{"formula": "Sr2Co2CuO5", "sg": "Amm2", "xc": "optPBE-vdW", "total magnetic moment per atom [Bohr magnetons per atom]": 0.36}
{"formula": "HfZrVSe6", "sg": "P3m1", "xc": "DFT (LDA)", "total magnetic moment per atom [Bohr magnetons per atom]": 0.20}
{"formula": "NbMnIn", "sg": "P63/mmc", "xc": "DFT (r2SCAN)", "total magnetic moment per atom [Bohr magnetons per atom]": 0.88}
{"formula": "Y3CoZn2", "sg": "P4/mmm", "case": "at 1 GPa", "xc": "WC", "total magnetic moment per atom [Bohr magnetons per atom]": 0.07}
{"formula": "MnZn2", "sg": "P4/mmm", "xc": "DFT-PBEsol", "remark": "not the ground state", "total magnetic moment per atom [Bohr magnetons per atom]": 0.90}
{"formula": "UCu2Si2", "sg": "P4/nmm", "expt.": "UCu2Si2 (I4/mmm): saturation moment per atom = 0.31 μB (single crystal, 4.2 K, magnetisation)", "xc": "DFT (r2SCAN)", "total magnetic moment per atom [Bohr magnetons per atom]": 0.52}
{"formula": "MoV3S4Se4", "sg": "P3m1", "xc": "SCAN+rVV10", "total magnetic moment per atom [Bohr magnetons per atom]": 0.24}
{"formula": "TbCuC2", "sg": "Amm2", "xc": "hybrid DFT (HSE06)", "total magnetic moment per atom [Bohr magnetons per atom]": 1.52}
{"formula": "RbCrVCl6", "sg": "P-31c", "case": "+0.5% biaxial strain in the (0001) plane", "xc": "r2SCANh", "total magnetic moment per atom [Bohr magnetons per atom]": 0.67}
{"formula": "CrCoF6", "sg": "R-3", "xc": "r2SCAN+rVV10", "total magnetic moment per atom [Bohr magnetons per atom]": 0.12}
{"formula": "Fe2Ge4SeTe5", "sg": "C2/m", "xc": "DFT-PBEsol", "total magnetic moment per atom [Bohr magnetons per atom]": 0.54}
{"formula": "AmOI", "case": "free-standing 2D crystal", "xc": "DFT (r2SCAN)", "total magnetic moment per atom [Bohr magnetons per atom]": 2.00}
{"formula": "Cd2FeO3Cl", "sg": "P4/nmm", "xc": "r2SCAN+D3(BJ)", "total magnetic moment per atom [Bohr magnetons per atom]": 0.68}
{"formula": "Lu2IrCo", "sg": "P4/mmm", "xc": "DFT (r2SCAN)", "total magnetic moment per atom [Bohr magnetons per atom]": 0.14}
{"formula": "1T-VTe2", "case": "spins alternating (10-11) planes", "xc": "MS-PBEl", "total magnetic moment per atom [Bohr magnetons per atom]": 0.00}
{"formula": "stannite Ag2CoSnS4", "xc": "PBEsol+SOC", "total magnetic moment per atom [Bohr magnetons per atom]": 0.37}
{"formula": "MnIrCoSn", "sg": "F-43m", "xc": "optB88-vdW", "total magnetic moment per atom [Bohr magnetons per atom]": 1.25}
{"formula": "CoNi5O8", "sg": "F-43m", "case": "+2% biaxial strain in the (111) plane", "xc": "HLE17", "total magnetic moment per atom [Bohr magnetons per atom]": 0.76}
{"formula": "VPd3", "sg": "Pm-3m", "case": "spins parallel", "xc": "WC", "total magnetic moment per atom [Bohr magnetons per atom]": 0.30}
{"formula": "Mn3Fe3Pt2Ni2", "sg": "P4mm", "xc": "DFT-PBEsol", "total magnetic moment per atom [Bohr magnetons per atom]": 1.81}
{"formula": "RhAgP2O8", "sg": "C2/m", "case": "+3% biaxial strain in the (001) plane", "xc": "DFT (r2SCAN)", "remark": "doubtful", "total magnetic moment per atom [Bohr magnetons per atom]": 0.07}
{"formula": "BaCo2Ge", "sg": "P63/mmc", "xc": "DFT (r2SCAN)", "total magnetic moment per atom [Bohr magnetons per atom]": 0.84}
{"formula": "WIr2Co", "sg": "Amm2", "xc": "MS-B86bl", "total magnetic moment per atom [Bohr magnetons per atom]": 0.28}
{"formula": "MnFe3PtNi3", "sg": "Cm", "xc": "DFT (r2SCAN)", "remark": "not the ground state", "total magnetic moment per atom [Bohr magnetons per atom]": 1.91}